First-principles data

- Mn₈Ta₃Ti (P3m1), neutral vacancy on the Mn sublattice (site 4 of 4), periodic cell with 36 atoms: DFT-PBEsol electronic density of states near the Fermi level (within about 0.4 eV) 1.345 states/eV per atom, spin polarisation in the vicinity of the Fermi level 0.72 %, maximum spin magnetic moment on a single atom 0.216 Bohr magnetons
- AgCu₂GaS₄ (I-42m): DFT-r2SCAN unit-cell parameter a 5.444 angstrom, c lattice constant 10.39 angstrom
- ordered Cd₀.₅Hg₀.₅S (Pmc2₁): DFT-r2SCAN unit-cell parameter a 4.182 angstrom, b-axis lattice constant 7.225 angstrom, c lattice constant 6.809 angstrom
- Ba₂F₆Mg, (100) surface slab, ~8 Å thick, indexed on the ordered crystal's axes, outermost F replaced by Br: DFT (LDA) E_vac − E_VBM 6.48 eV
- CCrTi (P-62m), P dopant on a C site (9-fold site), 1/9 substitution: DFT-PBEsol unit-cell parameter a 5.915 angstrom, c lattice constant 3.012 angstrom, mean dopant–neighbour distance over the 9 closest atoms 2.404 angstrom, relative change in mean atomic volume 2.837 %
- Ti3Ge (Cmcm): DFT (LDA) (remark: doubtful: it includes the strain energy of another functional's geometry) E_form -0.48 eV/atom
- PdAg8 (I4/mmm), (100) surface, 8.6 Å film: DFT-r2SCAN calculated band gap 0.00 eV
- gallium-III(001) slab, slab thickness = 11.2 Å: DFT-r2SCAN surface energy σ 0.40 J/m² [measured: Ga (Cmce): mean surface energy 0.77 J/m² (293 K)]
- HfMgZr₆ (P4/mmm), neutral antisite Zr on the Hf sublattice, periodic cell with 32 atoms: DFT-PBEsol electronic density of states near the Fermi level (within about 0.4 eV) 1.190 states/eV per atom
- BaLaNO (Pmc2₁), P dopant on a N site, dopant: P, 25%: HISS+SOC calculated largest spacing between adjacent energy levels near the Fermi level 2.468 eV, calculated ε(lowest unoccupied) − ε(highest occupied) 2.468 eV
- Nb₂S₁₀TaV (Pm): PET-MAD-S 1.6+D3(BJ) (machine-learned potential) V/N 26.8 Å3/atom
- HgPb₂S₃(100) slab (C2/m), slab thickness = 18.0 Å: PET-OMAD-S (machine-learned potential) surface energy σ 0.37 J/m²
- BaS₂ (barium disulfide) (C2/c): HSE06@PBE calculated band gap 2.56 eV [measured: BaS2 (C2/c): band gap 2.72 eV (nanostructure, diffuse reflectance)]
- cassiterite (tin dioxide), (101) surface, slab thickness = 5.3 Å: DFT-HSE06 E_vac − E_VBM 8.41 eV [measured: SnO2 (P42/mnm): ionisation energy 7.9 eV]
- ordered PtS₀.₈Se₁.₂ (P-3m1), neutral vacancy on the S sublattice (site 2 of 2), periodic cell with 45 atoms: rVV10 electronic density of states near the Fermi level (within about 0.4 eV) 0.268 states/eV per atom
- α-iron disilicide(101) slab, slab thickness = 7.1 Å: SG4 electronic density of states near the Fermi level (within about 0.2 eV) 0.497 states/eV per atom
- CoNi₅ (P-6m2): DFT-HSE06 electronic density of states near the Fermi level (within about 0.2 eV) 0.453 states/eV per atom, spin polarisation in the vicinity of the Fermi level -55.02 %, maximum spin magnetic moment on a single atom 2.131 Bohr magnetons
- CuPd₃Y₄ (Pmm2), neutral vacancy on the Y sublattice (next to 2 Cu and 5 Pd), periodic cell with 32 atoms: DFT (LDA) electronic density of states near the Fermi level (within about 0.4 eV) 0.700 states/eV per atom
- Ag₂CaS₄Sn(100) slab (I-42m), slab thickness = 9.2 Å: DFT-r2SCAN E_vac − E_VBM 5.79 eV
- Ti3AgS6 (R-3), (11-20) surface, 5.8 Å film: DFT-HSE06 (remark: doubtful) electron affinity χ 4.85 eV
- Pb₄SSe₂Te (C2/m): PET-MAD-S 1.6 (machine-learned potential) (remark: without LO-TO splitting) highest-frequency Γ mode without LO–TO splitting 169 cm^-1
- WMoS3Te (R3m): DD-RSH-CAM calculated largest spacing between adjacent energy levels near the Fermi level 0.783 eV, calculated ε(lowest unoccupied) − ε(highest occupied) 0.783 eV
- Cu2AsO4 (I41/amd): r2SCAN+D3(BJ) electronic density of states near the Fermi level (within about 0.4 eV) 0.297 states/eV per atom, spin polarisation in the vicinity of the Fermi level -99.01 %, maximum spin magnetic moment on a single atom 0.391 Bohr magnetons
- IrBiSb (P21/c): vdW-DF-cx (remark: doubtful: it includes the strain energy of another functional's geometry) E_form -0.08 eV/atom